PET-OMat-S (machine-learned potential) gives HfTa<sub>2</sub>Si<sub>6</sub> in C222 (+2.4% (010) biaxial strain) a volume per atom of 15.7 Å³/atom.
GGA-PBE gives CsCu<sub>4</sub>As<sub>3</sub> in P4/mmm a volume per atom of 21.4 Å³/atom.
GGA-PBEsol predicts that CSi<sub>7</sub> in Cm has a volume per atom of 17.3 Å³/atom.
MACE-MPA-0 (machine-learned potential) predicts that CaTa2O6 in P42/mnm has a volume per atom of 13.0 Å³/atom. As measured, CaTa2O6 (Pnma) has a volume of 12.41 Å³/atom (diffraction).
r2SCAN+D3(BJ) predicts that ordered Ga<sub>0.5</sub>Al<sub>0.5</sub>BN<sub>2</sub> in Cm (-3% (100) biaxial strain) has a volume per atom of 7.9 Å³/atom.
r²SCAN gives ordered ZnSe<sub>0.8</sub>Te<sub>0.2</sub> in I-4m2 a volume per atom of 23.8 Å³/atom.
GGA-PBEsol gives NbVW<sub>2</sub> in P2/m (P2/m chemical order, 50% hetero-pairs) a volume per atom of 15.5 Å³/atom.
GGA-PBEsol predicts that ordered Cd<sub>0.2</sub>Hg<sub>0.2</sub>Zn<sub>0.6</sub>S in R3m (-2.25% (11-20) biaxial strain) has a volume per atom of 21.0 Å³/atom.
GGA-PBEsol gives AuSn<sub>8</sub>Sb in C222 (-1.5% (001) biaxial strain) a volume per atom of 27.0 Å³/atom.
DFT-LDA predicts that Bi in Fmmm has a volume per atom of 32.3 Å³/atom. When Bi (R-3m) is measured, the volume is 34.99 Å³/atom (4 K, diffraction).
PET-MAD-S 1.6 (machine-learned potential) predicts that NbWO<sub>4</sub> in Cmmm has a volume per atom of 11.4 Å³/atom.
r2SCAN+D3(BJ) gives ordered Li<sub>2</sub>Mg<sub>0.5</sub>Zn<sub>0.5</sub>Si<sub>0.5</sub>Ge<sub>0.5</sub>O<sub>4</sub> in Pm a volume per atom of 10.2 Å³/atom.
GGA-PBE predicts that Ca<sub>2</sub>ScTaO<sub>6</sub> in P4/mmm has a volume per atom of 13.1 Å³/atom.
r²SCAN gives cubic perovskite PbZrO<sub>3</sub> a volume per atom of 14.4 Å³/atom. Measurements on PbZrO3 (Pbam) find a volume of 14.25 Å³/atom (300 K, diffraction).
rev-vdW-DF2 gives ZrWMo<sub>2</sub>Se<sub>2</sub>Te<sub>6</sub> in Pm (at 2 GPa) a volume per atom of 24.0 Å³/atom.
GGA-PBEsol gives R-phase BiFeO<sub>3</sub> (at 5 GPa) a volume per atom of 11.6 Å³/atom. Experiment gives BiFeO3 (R3c) at ambient pressure a volume of 12.46 Å³/atom (298 K, diffraction).
RPBE gives AuCu3-type ScPd<sub>3</sub> a volume per atom of 16.5 Å³/atom. In the lab, ScPd3 (Pm-3m) shows a volume of 15.63 Å³/atom (diffraction).
GGA-PBE predicts that Ti<sub>4</sub>Mo<sub>2</sub>BN in P-3m1 has a volume per atom of 13.6 Å³/atom.
DFT-LDA gives Cr<sub>2</sub>CN in R-3m (antiferromagnetic order between adjacent (11-20) planes) a volume per atom of 8.1 Å³/atom.
GGA-PBE predicts that Mn<sub>3</sub>AlC in Pm-3m has a volume per atom of 11.0 Å³/atom.
PET-OMat-S (machine-learned potential) predicts that Y<sub>3</sub>Sc<sub>2</sub>GaN<sub>6</sub> in P3m1 has a volume per atom of 12.8 Å³/atom.
r²SCAN gives NiAs<sub>2</sub> in Fm-3m a volume per atom of 16.4 Å³/atom. In experiments on NiAs2 (Pnnm), the volume is 16.29 Å³/atom (diffraction).
MACE-MPA-0 (machine-learned potential) predicts that AgIn<sub>3</sub> in Immm (remark: doubtful: it relaxed to a cell whose proportions differ from the given one's by over 8%) has a volume per atom of 25.2 Å³/atom.
DFT-LDA gives MoNiSi in F-43m a volume per atom of 13.8 Å³/atom.